Experiment gives bulk TiO2 (anatase, I41/amd) a smallest direct gap of 3.5 eV. At the GGA-PBE level, an alpha-PbO2-type TiO2(010) slab (5.6 Å thick film) shows a calculated minimum direct band gap of 2.782 eV. At the r²SCAN level, tetragonal LaOCl [P4/nmm] shows a calculated minimum direct band gap of 4.561 eV. At the LDA (VWN) level, rhombohedral GeSb2Se2Te2 [R3m, #160] shows a calculated minimum direct band gap of 0.331 eV. Experimentally, bulk YTaO4 (C2/c) has a band gap of 5.0 eV (transmittance). According to GGA-PBE, a M'-YTaO4(010) slab [P2/c, #13] (11.1 Å thick film) has a calculated minimum direct band gap of 4.263 eV. At the r²SCAN level, a two-dimensional crystal of CdI2-type HfS2 (3L) shows a calculated minimum direct band gap of 2.279 eV. According to PBE+D3(BJ), the (100) surface of Zn5S2Se2Te [I-4m2] (4.0 Å film) has a calculated minimum direct band gap of 1.792 eV. At the HSE06@PBE level, an orthorhombic ZrSSe(110) slab [Imma, #74] (5.3 Å thick film) shows a calculated minimum direct band gap of 2.350 eV. At the GGA-PBEsol level, a tetragonal Ga2AlPAs2(100) slab [I-4m2, #119] (4.0 Å thick film) shows a calculated minimum direct band gap of 1.619 eV. At the revPBE+D3(BJ) level, a two-dimensional crystal of rhombohedral SbAsI6 [R3, #146] (2L) shows a calculated minimum direct band gap of 2.137 eV. At the HSE06@PBE level, monoclinic InAlS3 [Cm, #8] shows a calculated minimum direct band gap of 2.773 eV. According to GGA-PBEsol, the (11-20) surface of In3P2Sb [P3m1] (4.3 Å film) has a calculated minimum direct band gap of 1.708 eV. According to DFT-LDA, an orthorhombic In2GaN3(100) slab [Cmc21, #36] (5.2 Å thick film) has a calculated minimum direct band gap of 0.227 eV. According to DFT-LDA, a monoclinic ordered Mg0.25Cd0.75O(010) slab [Cm, #8] (7.1 Å thick film) has a calculated minimum direct band gap of 1.035 eV. When bulk SiO2 (P42/mnm) is measured, the optical gap is 8.75 eV (single crystal, 290 K, optical absorption threshold). According to HSE06@PBE, the (110) surface of α-cristobalite SiO2 [P41212] (10.5 Å film) has a calculated minimum direct band gap of 4.473 eV. According to r²SCAN+rVV10, a sheet of HfTiS2Se2 [Pm] (2 layers) (remark: doubtful: the gap is so narrow that the bands may be crossed or inverted) has a calculated minimum direct band gap of 0.145 eV. According to SCAN, the (11-20) surface of CaCuP [P63/mmc] (6.1 Å film) has a calculated minimum direct band gap of 0.695 eV. When bulk SnO2 (P42/mnm) is measured, the band gap is 3.6 eV (bulk). According to HSE06@PBE, a rutile SnO2(100) slab [P42/mnm, #136] (4.8 Å thick film) has a calculated minimum direct band gap of 3.401 eV. When bulk GeO2 (hexagonal, quartz type, P3121) is measured, the band gap is 6.6 eV. At the GGA-PBEsol level, an α-quartz GeO2(0001) slab [P3221, #154] (7.6 Å thick film) shows a calculated minimum direct band gap of 2.851 eV. According to r²SCAN, an orthorhombic In2AlP2As(100) slab [Imm2, #44] (6.2 Å thick film) has a calculated minimum direct band gap of 1.217 eV. At the HSE06@PBE level, the (010) surface of GeSi2N4 [P21/m] (6.0 Å film) shows a calculated minimum direct band gap of 2.962 eV. Experimentally, C (Fd-3m) has a smallest direct gap of 7.4 eV (diamond, 300 K). According to DFT-LDA, diamond (C) has a calculated minimum direct band gap of 5.561 eV. As measured, Bi2Se3 (tetradymite-type layered, R-3m) has an optical gap of 0.82 eV (few layers, film, 2 layers, optical absorption). According to HSE, a sheet of rhombohedral Bi2Se3 [R-3m] (3 layers) has a calculated minimum direct band gap of 0.788 eV. At the HSE level, HgZnSSe [R3m] shows a calculated minimum direct band gap of 1.254 eV. Experimentally, bulk HfO2 (monoclinic, P21/c) has a smallest direct gap of 5.61 eV (powder, 300 K, diffuse reflectance). At the DFT-LDA level, a ferroelectric orthorhombic HfO2(100) slab (5.3 Å thick film) (remark: doubtful: the cells may differ in a second way, such as a distortion that only some of them made, so their differences needn't come from the stated change) shows a calculated minimum direct band gap of 3.876 eV. At the HSE level, a trigonal Al2NP(11-20) slab [P3m1, #156] (6.9 Å thick film) shows a calculated minimum direct band gap of 2.475 eV. At the HSE level, rhombohedral ordered MgTe0.25Se0.75 [R3m, #160] shows a calculated minimum direct band gap of 2.371 eV. In the lab, bulk SiC (cubic, F-43m) shows a smallest direct gap of 6.0 eV (300 K). At the HSE06@PBE level, a 2H-SiC(11-20) slab [P63mc, #186] (d_slab = 7.7 Å, hydrogen termination) shows a calculated minimum direct band gap of 4.050 eV. At the DFT-LDA level, an orthorhombic GeSi5(100) slab [Imm2, #44] (d_slab = 7.8 Å, hydrogen termination) shows a calculated minimum direct band gap of 1.129 eV. According to HSEsol, a tetragonal Ga3As2Sb(100) slab [I-4m2, #119] (10.3 Å thick film) has a calculated minimum direct band gap of 1.254 eV. When bulk InSe (rhombohedral, R3m) is measured, the smallest direct gap is 1.35 eV. At the HSE06@PBE level, a two-dimensional crystal of gamma-InSe [R3m, #160] (layer number N = 1) shows a calculated minimum direct band gap of 2.370 eV. According to r²SCAN, a K2NiF4-type Rb2CdCl4(100) slab (10.4 Å thick film) has a calculated minimum direct band gap of 4.314 eV. At the r²SCAN+rVV10 level, the (100) surface of PbSnS2 [C2/m] (20.6 Å film) shows a calculated minimum direct band gap of 0.631 eV.